Within MACE-MPA-0 (machine-learned potential), high-temperature clinoenstatite (MgSiO3) is found to have an atomic volume of 11.2 Å³ per atom. In the lab, MgSiO3 (Pbca) shows a volume of 10.39 Å³/atom (diffraction). Mo in Im-3m was studied in EAM (force field), where its atomic volume equals 15.6 Å³ per atom. Experiment gives it a volume of 15.58 Å³/atom (diffraction). Within PET-OMat-S (machine-learned potential), V2B3 in Cmcm is found to have an atomic volume of 8.3 Å³ per atom. In the lab, it shows a volume of 8.41 Å³/atom (diffraction). Cs2PtC2 in P-3m1 was studied in PBE, where its atomic volume equals 30.1 Å³ per atom. In experiments on Cs2PtC2 (P-3m1), the volume is 28.71 Å³/atom (diffraction).